MACE-MPA-0 (machine-learned potential) predicts that a (100)-oriented surface of La2 Na2 O1 Sb2 (Imm2) (film thickness 4.7 Å) has a surface energy per unit area of 0.50 J m-2.

HSEsol predicts that S3 Se2 Zn5 (C2) has a calculated direct band gap of 2.868 eV.

PBE gives Li1 Na1 Nb2 O6 (R3) a ρ_calc of 4.402 g/cm^3, an average nearest-neighbor distance of 1.960 angstrom, a lattice parameter a of 5.393 angstrom, a c lattice constant of 14.00 angstrom and an average distance between Nb and its 6 nearest neighbours of 2.020 angstrom.

LDA predicts that the point defect Hf_Zr in V2 Zr1 (I4₁/amd) (doped with 12.5% hafnium and biaxially strained by -1.2% in the (001) plane) has a N(E) within ~0.4 eV of EF of 1.747 states/eV per atom.

PBE gives the point defect Al_Zn (site 3 of 4) in Cd1 Mg3 S8 Zn4 (Pm) (12.5% Al substitution) a lattice parameter a of 6.856 angstrom, a lattice constant b of 3.990 angstrom, a c lattice constant of 12.97 angstrom, a ⟨dNN⟩ (dopant site, 4-fold coordination) of 2.318 angstrom and a change in average atomic volume of 0.955 %.

PBEsol predicts that a (100)-oriented surface of C1 Si5 (I-4m2) (3.6 Å slab, dangling bonds saturated with H) has a nucleus-to-nucleus film thickness excluding hydrogen atoms of 2.793 angstrom and a smallest separation between two non-hydrogen atoms of 1.899 angstrom.

Experiment gives Al2 Ge2 La1 (P-3m1) a volume of 22.43 Å³/atom (diffraction). PBE predicts that Al2 Ge2 La1 (P-3m1) has an atomic volume of 22.9 A^3/atom.

PBE gives a 2D slab of Hf2 S4 Se1 Ta2 Te3 a mixing energy relative to isostructural HfTaS₂Se₂ and HfTaS₂Te₂ sheets of 0.660 meV per atom.

PBEsol predicts that a (11-20)-oriented surface of C1 Ge3 (R3m) (film thickness 3.7 Å) has a VBM depth below vacuum of 4.64 eV.

r2SCAN gives the (010) surface of TaNbAsP (Pc) (4.8 Å film) a surface energy per unit area of 1.76 J m-2.

PBE gives Br3 Cl3 Cs2 Zn2 (P-6m2) a formation energy per atom of -1.43 eV atom⁻¹.

HSE03 predicts that Be1 S3 Se1 Zn3 (R3m) has a calculated largest energy gap near the Fermi level of 2.901 eV and a calculated HOMO-LUMO gap of 2.901 eV.

PBE gives Ta substituting for Zr in Hf2ZrBC2 (P3m1) (1 in 4) an energy of substitution of -0.22 eV.

HSE06@PBE predicts that the (11-20) surface of ZrSiC2 (P63mc) (5.0 Å film) has a VBM depth below vacuum of 4.13 eV.

PBEsol predicts that a (11-20)-oriented surface of NiAs-type CrSb (film thickness 5.9 Å) has a N(E) within ~0.2 eV of EF of 0.603 states/eV per atom, a spin polarisation in the vicinity of the Fermi level of 42.86 % and a max. atomic spin moment ms of 3.266 Bohr magnetons.

PBEsol predicts that Al1 Ga2 In1 Sb4 (P3m1) (remark: doubtful) has an elastic stiffness c44 of 20.40 GPa, an isotropic Poisson ratio (VRH) of 0.290, a theoretical Vickers hardness (Hv, empirical model) of 3.566 GPa, a longitudinal sound velocity vl (polycrystalline) of 3.891 km s⁻¹, a transverse wave speed cT in a polycrystalline solid of 2.116 km s⁻¹ and a Debye temperature (elastic) of 225.6 K.

PBEsol gives Ba1 Hf1 O6 Sr1 Zr1 (Pmmm) (remark: doubtful: the cell and its end members may not have kept one structure) a ΔE_mix vs. P4/mmm BaSrHf₂O₆ and P4/mmm BaSrZr₂O₆ of -0.131 meV per atom.

HSE06+D3(BJ) predicts that the (110) surface of CdO (F-43m) (7.2 Å film) has a VBM depth below vacuum of 6.54 eV.

rev-vdW-DF2 gives a (11-20)-oriented surface of Pb2 S1 Se1 (R-3m) (film thickness 8.5 Å) (remark: doubtful: it includes the strain energy of another functional's geometry) a surface energy per unit area of 0.47 J m-2.

PW91 predicts that MoRe3S4Te4 (R3m) has a N(E) within ~0.4 eV of EF of 0.257 states/eV per atom.

vdW-DF-cx predicts that Br3 F1 Na4 (Pm-3m) has an atomic volume of 24.5 A^3/atom.

MACE-MPA-0 (machine-learned potential) gives a (010)-oriented surface of lautite (CuAsS) (film thickness 5.6 Å) a surface energy per unit area of 0.34 J m-2.

PBEsol gives 6R-CaSi₂ a N(E) within ~0.4 eV of EF of 0.193 states/eV per atom.

PBE predicts that Pb substituting for Al (site 2 of 2) in Ga3Al2Sb5 (Cm) (1 in 6) (remark: doubtful) has an energy of substitution of 1.06 eV.